Computed values

Q: What does DFT (r2SCAN) give for calcite-type GaBO3?
A: The theoretical largest energy gap near the Fermi level is 5.035 eV and the theoretical gap between the highest occupied and lowest unoccupied levels is 5.035 eV.

Q: What does hybrid DFT (HSE06) give for neutral H at an interstitial site in Mg4HfTiO8 in C2/m (28-atom host supercell) (remark: doubtful)?
A: The theoretical largest energy gap near the Fermi level is 3.746 eV, the total spin moment ms of the cell is 0.000 Bohr magnetons and the maximum local spin moment is 0.450 Bohr magnetons.

Q: What does DFT (LDA) give for substitutional Ga on the Ge site (site 3 of 4) in GeSi2 in Cm (site fraction 1/12)?
A: The theoretical largest energy gap near the Fermi level is 0.259 eV and the theoretical gap between the highest occupied and lowest unoccupied levels is 0.000 eV.

Q: What does hybrid DFT (HSE06) give for substitutional Sn on the Bi site in a sheet of BiSbSeTe2 (site fraction 1/4) (remark: doubtful)?
A: The theoretical largest energy gap near the Fermi level is 0.496 eV, the total spin moment ms of the cell is 0.500 Bohr magnetons and the maximum local spin moment is 0.087 Bohr magnetons.

Q: What does DFT (LDA) give for substitutional Ba on the Cs site in Cs2FCl in R-3m (ε_biaxial = -1.2%, strain plane (0001) in the ordered-cell basis, doping level 1/14)?
A: The theoretical largest energy gap near the Fermi level is 4.744 eV and the theoretical gap between the highest occupied and lowest unoccupied levels is 0.000 eV.

Q: What does DFT (r2SCAN) give for a neutral vacancy on the F sublattice in cubic ScF3 (32-atom host supercell)?
A: The theoretical largest energy gap near the Fermi level is 5.489 eV and the theoretical gap between the highest occupied and lowest unoccupied levels is 0.983 eV.

Q: What does DFT-PBE give for a neutral vacancy on the Hf sublattice in a sheet of HfS2 (36-atom host supercell)?
A: The theoretical largest energy gap near the Fermi level is 0.490 eV and the theoretical gap between the highest occupied and lowest unoccupied levels is 0.072 eV.

Experiment gives undoped ZnSe (wurtzite, P63mc) a band gap of 2.83 eV (300 K).
Q: What does hybrid DFT (HSE06) give for substitutional Fe on the Zn site in wurtzite ZnSe (5.56% Fe doping, +2% biaxial strain in the (0001) plane) (remark: doubtful)?
A: The theoretical largest energy gap near the Fermi level is 2.147 eV.

Q: What does PBE0@PBE give for a neutral vacancy on the Se sublattice (site 3 of 5) in Sb8Se5S7 in Pm (40-atom host supercell)?
A: The theoretical largest energy gap near the Fermi level is 2.027 eV and the theoretical gap between the highest occupied and lowest unoccupied levels is 2.027 eV.

Task: estimate the HSE06@PBE result for Ba2ZrPbO6 in Fm-3m.
Answer: theoretical largest energy gap near the Fermi level 4.040 eV and theoretical gap between the highest occupied and lowest unoccupied levels 4.040 eV

Task: estimate the DFT (r2SCAN) result for MnS in I-4m2.
Answer: theoretical largest energy gap near the Fermi level 2.145 eV and theoretical gap between the highest occupied and lowest unoccupied levels 2.145 eV

Task: estimate the DFT-PBE result for substitutional Al on the Si site (site 5 of 5) in SnSi5C6 in P3m1 (site fraction 1/15).
Answer: theoretical largest energy gap near the Fermi level 1.407 eV and theoretical gap between the highest occupied and lowest unoccupied levels 0.000 eV

Q: What does DFT-PBE give for a neutral vacancy on the B sublattice in K3B2Nb3O12 in P-62m (40-atom host supercell) (remark: doubtful: the moment doesn't fit the electron count, so bands are partly filled on this k-mesh)?
A: The theoretical largest energy gap near the Fermi level is 2.518 eV and the theoretical gap between the highest occupied and lowest unoccupied levels is 0.000 eV.

Q: What does HSE06@PBE give for a neutral vacancy on the Te sublattice (next to 3 Cd and 1 Mg) in MgCdTe2 in R3m (28-atom host supercell)?
A: The theoretical largest energy gap near the Fermi level is 2.054 eV and the theoretical gap between the highest occupied and lowest unoccupied levels is 2.054 eV.

Measurements on MgZn2O3 (alloy, P63mc) find a band gap of 3.99 eV (film, optical transmission).
Task: estimate the SCAN result for substitutional Mn on the Zn site in MgZn2O3 in Imm2 (25% Mn-doped).
Answer: theoretical largest energy gap near the Fermi level 0.636 eV and theoretical gap between the highest occupied and lowest unoccupied levels 0.636 eV

Q: What does PBE0 give for Cl substituting for Te (next to 2 Mn and 2 Zn) in MnZn2Te3 in Cm (1 in 18)?
A: The theoretical largest energy gap near the Fermi level is 2.083 eV, the theoretical gap between the highest occupied and lowest unoccupied levels is 0.934 eV, the total spin moment ms of the cell is 1 Bohr magnetons and the maximum local spin moment is 4.492 Bohr magnetons.

Task: estimate the hybrid DFT (HSE06) result for Cd5S2SeTe2 in Cm.
Answer: theoretical largest energy gap near the Fermi level 0.872 eV and theoretical gap between the highest occupied and lowest unoccupied levels 0.872 eV

Q: What does DFT-PBEsol give for Ag2ZnO4 in I4_1/amd?
A: The theoretical largest energy gap near the Fermi level is 0.420 eV and the theoretical gap between the highest occupied and lowest unoccupied levels is 0.420 eV.

Task: estimate the HSE06@PBE result for HfZr3O8 in Amm2.
Answer: theoretical largest energy gap near the Fermi level 6.150 eV and theoretical gap between the highest occupied and lowest unoccupied levels 6.150 eV

Q: What does PBE0@PBE give for a neutral vacancy on the O sublattice (next to 1 Ge and 2 Si) in GeSiO4 in Cmmm (-1.5% biaxial strain in the (001) plane ({001} in the parent tetragonal cell), 24-atom supercell)?
A: The theoretical largest energy gap near the Fermi level is 5.199 eV and the theoretical gap between the highest occupied and lowest unoccupied levels is 5.199 eV.

Task: estimate the DFT-PBEsol result for a neutral K vacancy in CsKBrI in Pmm2 (under +1% of biaxial strain in the (100) plane (on the ordered crystal's own axes), 32-atom cell).
Answer: theoretical largest energy gap near the Fermi level 4.033 eV and theoretical gap between the highest occupied and lowest unoccupied levels 0.000 eV

In the lab, undoped Gd2O3 (Ia-3) shows a band gap of 5.3 eV (approximate).
Q: What does DFT-PBE give for a neutral O interstitial in Gd2O3 in Ia-3 (40-atom cell)?
A: The theoretical largest energy gap near the Fermi level is 2.739 eV and the theoretical gap between the highest occupied and lowest unoccupied levels is 0.000 eV.

Experimentally, undoped YBi2O4Cl (P4/mmm) has a band gap of 2.5 eV (powder, diffuse reflectance).
Task: estimate the DFT-PBE result for substitutional Br on the Cl site in YBi2O4Cl in P4/mmm (site fraction 1/4).
Answer: theoretical largest energy gap near the Fermi level 1.286 eV and theoretical gap between the highest occupied and lowest unoccupied levels 1.286 eV

In the lab, MnO2 (rutile, P42/mnm) shows an ordered moment of 2.34 μB (for Mn, neutron scattering). In the lab, MnO2 (β) shows a band gap of 0.26 eV (thermal gap from intrinsic conduction, intrinsic conductivity vs temperature).
Task: estimate the PBE0 result for MnO2 in P4_2nm.
Answer: theoretical largest energy gap near the Fermi level 2.844 eV, theoretical gap between the highest occupied and lowest unoccupied levels 2.844 eV and maximum local spin moment 2.551 Bohr magnetons

In the lab, undoped KTaO3 (Pm-3m) shows a band gap of 3.6 eV (powder, diffuse reflectance absorption spectroscopy).
Task: estimate the DFT-PBEsol result for substitutional Pb on the K site in KTaO3 in Pm-3m (12.5% Pb-doped).
Answer: theoretical largest energy gap near the Fermi level 2.328 eV and theoretical gap between the highest occupied and lowest unoccupied levels 0.000 eV

Task: estimate the r2SCANh result for substitutional Sb on the Te site in MoSeTe in P-6m2 (site fraction 1/8).
Answer: theoretical largest energy gap near the Fermi level 0.371 eV and theoretical gap between the highest occupied and lowest unoccupied levels 0.000 eV

Q: What does DFT-PBEsol give for a neutral vacancy on the O sublattice (site 7 of 16) in Ba3SrMo4O16 in P1 (24-atom host supercell)?
A: The theoretical largest energy gap near the Fermi level is 2.529 eV and the theoretical gap between the highest occupied and lowest unoccupied levels is 1.258 eV.

When SiSe2 (phase not stated) is measured, the band gap is 2.4 eV.
Task: estimate the PBE+D3 result for SiSe2 in Ibam.
Answer: theoretical largest energy gap near the Fermi level 1.445 eV and theoretical gap between the highest occupied and lowest unoccupied levels 1.445 eV

Q: What does HSE06@PBE give for a neutral Na antisite on the Ag site (site 1 of 2) in Ag3Na5O4 in I4/mmm (24-atom host supercell)?
A: The theoretical largest energy gap near the Fermi level is 1.641 eV and the theoretical gap between the highest occupied and lowest unoccupied levels is 1.641 eV.

Task: estimate the hybrid DFT (HSE06) result for a neutral Se vacancy (site 2 of 4) in HfZrSn4S8Se4 in P1 (36-atom cell) (remark: doubtful: the moment doesn't fit the electron count, so bands are partly filled on this k-mesh).
Answer: theoretical largest energy gap near the Fermi level 0.361 eV, theoretical gap between the highest occupied and lowest unoccupied levels 0.000 eV, total spin moment ms of the cell 0.994 Bohr magnetons and maximum local spin moment 0.143 Bohr magnetons

Task: estimate the DFT-PBE result for substitutional Bi on the Sr site (14-fold site) in anti-Ruddlesden-Popper Sr4Sb2O in I4/mmm (12.5% Bi-doped).
Answer: theoretical largest energy gap near the Fermi level 0.574 eV and theoretical gap between the highest occupied and lowest unoccupied levels 0.000 eV

Q: What does revPBE give for SiGe3N4O2 in P1?
A: The theoretical largest energy gap near the Fermi level is 3.387 eV and the theoretical gap between the highest occupied and lowest unoccupied levels is 3.387 eV.